Computed values

r2SCAN+rVV10 gives Cs$_2$GeI$_3$Br in No. 36 an atomic volume of 44 Å3/atom. When PbBi2S4 (Pnma) is measured, the volume is 25.03 Å³/atom (diffraction). r2SCAN gives galenobismutite (PbBi$_2$S$_4$) an atomic volume of 26 Å3/atom. r2SCAN gives SrAl2Si2 in I4/mmm an atomic volume of 21 Å3/atom. r2SCAN gives Tl$_5$Se$_3$ in No. 166 an atomic volume of 31 Å3/atom. r2SCAN predicts that Ba3SrSn3Si in Imm2 has an atomic volume of 37 Å3/atom. Measurements on NaAlSe2 (C2/c) find a volume of 24.88 Å³/atom (diffraction). HSE06 predicts that NaAlSe$_2$ in No. 122 has an atomic volume of 27 Å3/atom. optB86b-vdW gives In2Te2BrCl in Pm an atomic volume of 34 Å3/atom. r2SCAN predicts that CaNiCu$_2$Zn$_2$ in No. 38 has an atomic volume of 15 Å3/atom. r2SCAN predicts that YRh3H in Pm-3m has an atomic volume of 13 Å3/atom. r2SCAN predicts that LiAsSeS in No. 9 has an atomic volume of 21 Å3/atom. Experimentally, HfN (Fm-3m) has a volume of 11.53 Å³/atom (diffraction). r2SCAN predicts that HfN in P63/mmc has an atomic volume of 12 Å3/atom. In experiments on HoB2C2 (P4/mbm), the volume is 10.09 Å³/atom (diffraction). r2SCAN gives HoB2C2 in P4/mbm an atomic volume of 10 Å3/atom.